DFT results

GGA-PBEsol predicts that AsCaCu [P-6m2, No. 187] has a lattice constant a of 4.077 Å, a lattice constant c of 4.096 Å, a density of 5.028 g/cm³ and a mean distance to the nearest neighbour of 2.609 Å.
revTPSS gives C5Ge3Si6 [R3m, No. 160] (under 3 GPa pressure) a density of states within about 0.4 eV of the Fermi level of 0.248 states/eV per atom.
GGA-PBEsol gives RuSn2 [I4/mcm, No. 140] (uniaxial strain ∥ [100]: -2.4%) a volume of 19.0 Å³ per atom. Experiment gives unstrained RuSn2 (I4/mcm) a volume of 19.37 Å³/atom (diffraction).
DFT-LDA gives ilmenite-type GeMgO3 (uniaxial strain ∥ [1-100]: -1.5%) a hole mass (harmonic mean over directions) of 1.596 m_e.